DFT results

[r2SCAN+rVV10] PtSr2N2 (space group I4/mmm): elastic shear modulus = 45 GPa, modulus of elasticity in tension = 114 GPa
[r²SCAN] Rh2Cu (space group P-3m1), (01-11) surface: γ_surf = 2.04 J/m^2
[r2SCAN+rVV10, from the Fermi surface] BiAcLi (space group P4/nmm): ⟨ωp⟩ = 0.66 eV
[r2SCAN+U] CuCa2O3 (space group Immm) (remark: without LO-TO splitting): ω_max(Γ) = 675 cm⁻¹ [experiment: highest zone-centre phonon 670 cm⁻¹ (powder, FTIR transmission)]
[r²SCAN] Ga3ZnTh4 (space group Amm2), (001)-oriented surface: γ_surf = 0.99 J/m^2
[r2SCAN+rVV10] SrHf4N6 (space group Cmcm), (130) surface: γ_surf = 1.65 J/m^2
[PBEsol+U] Nb2ScO6 (space group P42/mnm) (remark: without LO-TO splitting): ω_max(Γ) = 790 cm⁻¹
[r²SCAN] Sn2NiLi (space group Fm-3m): V/N = 17.4 A^3/atom
[r2SCAN+rVV10] Cs3Te2Se2 (space group P-1): V/N = 42.4 A^3/atom
[r2SCAN+rVV10] Al4SbAs3 (space group P-43m), (311) surface: γ_surf = 1.09 J/m^2
[Boltzmann equation in the hybrid HSE06] TiMn2O6 (space group P-31m): coherence fraction κC/κL at 300 K (HSE06, BTE) = 5.00 %, mean relative phonon linewidth at 300 K (HSE06) = 1.7 %
[r2SCAN+rVV10] h-BN (space group P63/mmc): incompressibility = 145 GPa [experiment: bulk modulus 36.7 GPa (h-BN)]
[r²SCAN] Pt5B2 (space group C2/c): second-highest principal plasma energy divided by the highest = 1, planar-surface αs = 39 %, visible light transmission (VLT) at 10 nm film thickness = 26 %, −ε1/ε2 at 633 nm = 0.24, optical reflectivity at a wavelength of 633 nm = 59 %, reflectance difference between polarizations at 633 nm = 3 points
[r²SCAN] Al3BC3 (space group P63/mmc): calculated density = 2.67 g/cm^3, ΔE vs. competing phases = 6 meV/atom, E_coh = 5.90 eV per atom [experiment: Al3BC3 (phase not stated): density 2.58 g/cm³ (ceramic)]
[r2SCAN+rVV10] HfGeTe4 (space group Cmc21): ΔHf = -0.53 eV per atom
[AMSET without the carriers' screening of phonons (r2SCAN's bands fitted to HSE06's, with spin-orbit coupling)] In2Te2S (space group Cc): fraction of hole scattering due to polar phonons in the pure crystal at 600 K = 92 %, AMSET peak σS² along the most favorable axis divided by σS² along the least favorable axis at equal p-type doping and 600 K = 1.3, p-type PF_max (AMSET, best axis, 600 K) = 7.3 μW/(cm K²), p-type conductivity at p = 10¹⁹ cm⁻³ and 600 K (AMSET) = 13 S/cm, AMSET carrier mobility at a p-type doping level of 10¹⁹ cm⁻³ and T = 600 K = 8 cm²/Vs
[r²SCAN] Ru2CaSiC (space group Cmcm): calculated bandgap = 0.00 eV
[r²SCAN] Ni3Sc2 (space group I4/mmm): largest atomic magnetic moment = 0.42 μB, saturation magnetic polarisation Js = 0.00 T, unsigned degree of spin polarisation at EF = 0.00 %, energy change from FM to the most stable non-FM ordering = -7 meV per magnetic atom
[r²SCAN] Zr2HfO (space group C2/c): rms Fermi velocity = 3.08 10⁵ m/s, intraband plasma frequency for a-axis polarisation = 1.60 eV, intraband plasma frequency for b-axis polarisation = 1.61 eV, intraband plasma frequency for c-axis polarisation = 2.38 eV
[vdW-DF3-opt2] PtIr3 (space group R-3m): V/N = 14.6 A^3/atom
[HSE] Zn4TeS3 (space group Pmn21): calculated bandgap = 2.91 eV
[strained cells' levels (r2SCAN, without spin-orbit coupling)] SnZrO4 (space group P2/c), temperature: 900, bands: hse06, carriers: electrons, doping: 19: deformation potential Ξ of the conduction band = 4.4 eV
[HSE] Th3N4 (space group R-3m): calculated minimum direct energy gap = 2.86 eV
[r2SCAN+rVV10 with independent particles and HSE06's gap] AlCsS2 (space group C2/c): V-number = 26.8, polarization anisotropy of the absorption onset = 0.20 eV, high-frequency dielectric constant ε∞ in the independent-particle approximation = 3.94, photovoltaic efficiency limit for an absorber thickness of 500 nm = 0.0 %, abs. coeff. (589 nm) = 0.00 per μm